Q: What does DFT (LDA) give for a 2D sheet of tin zinc selenide SnZnSe2 (space group R3m) (1-layer slab)?
A: The cleaving energy is 0.2 J/m².

Task: estimate the DFT-HSE06 result for the (10-10) facet of wurtzite magnesium monoxide (space group P63mc) (5.7 Å slab).
Answer: EA 2.3 eV
Experimentally, MgO (Fm-3m) has an electron affinity of 1 eV.

Task: estimate the DFT-PBE result for substitutional Bi on the Pt site (Bi_Pt) in platinum telluride PtTe (space group R-3m) (1-in-14 replacement).
Answer: average DOS within approximately ±0.4 eV of the Fermi level 0.479 states/eV per atom

Task: estimate the HSE06@PBE result for BaSrF2Cl2 (space group Imma).
Answer: computed band gap Eg 7.1 eV

Task: estimate the DFT-r2SCAN result for the (11-20) facet of Na6SbBi (space group P-6m2) (13.6 Å slab).
Answer: E_vac − E_VBM 3.6 eV

Task: estimate the revPBE result for the hafnium zirconium tin oxide HfZrSn2O8 (space group I-4) (remark: doubtful: it includes the strain energy of another functional's geometry).
Answer: formation energy -2.3 eV per atom

Task: estimate the DFT-PBEsol result for substitutional N on the O site (N_O) in TiO2 (titanium(IV) oxide) (space group Fd-3m) (1-in-16 replacement).
Answer: cell length a 8.369 Å, average of the 2 shortest interatomic distances from the doping site 1.876 Å and ΔV_atom/V_atom 0.924 %

Task: estimate the PET-OMAD-S (machine-learned potential) result for Ru (elemental ruthenium).
Answer: cell volume per atom 13 Å^3/atom
In the lab, Ru (P63/mmc) shows a volume of 13.55 Å³/atom (diffraction).

Task: estimate the PBE+D3 result for a neutral I-on-Hg antisite in MgHgI4 (space group P21/m) (24-atom cell).
Answer: computed largest eigenvalue gap in the neighborhood of the Fermi level 1.412 eV and computed highest occupied to lowest unoccupied eigenvalue gap 0.000 eV

Q: What does SevenNet-0 (machine-learned potential) give for Pb3HfZrTiO9 (space group P3m1)?
A: The Pb3Zr2TiO9–Pb3Hf2TiO9 mixing energy (P3m1 endmembers as reference) is 1.210 meV per atom.

Task: estimate the DFT-PBE result for the (100) facet of tungsten chromium silicide WCrSi4 (space group Cmmm) (4.5 Å slab) (remark: doubtful).
Answer: average DOS within approximately ±0.2 eV of the Fermi level 0.841 states/eV per atom

Q: What does DFT-PBEsol give for the (101) facet of Rh-Pb compound RhPb2 (space group I4/mcm) (8.9 Å slab) (remark: doubtful: it includes the strain energy of another functional's geometry)?
A: The surface energy γ is 0.7 J/m².

Task: estimate the DFT-PBEsol result for In2Sc2Se3Te3 (space group Imm2).
Answer: formation energy -0.8 eV per atom

Task: estimate the DFT (LDA) result for antiperovskite Ca3PbO (space group Pm-3m).
Answer: cell volume per atom 21 Å^3/atom
In experiments on it, the volume is 22.77 Å³/atom (diffraction).

Q: What does MACE-MPA-0 (machine-learned potential) give for Co2NiAgAl4 (space group Pmmm)?
A: The formation energy is -0.4 eV per atom.

Q: What does DFT-PBEsol give for the magnesium zinc cadmium oxide Mg9Zn2CdO12 (space group C2/m) (remark: doubtful: it includes the strain energy of another functional's geometry)?
A: The formation energy is -2.4 eV per atom.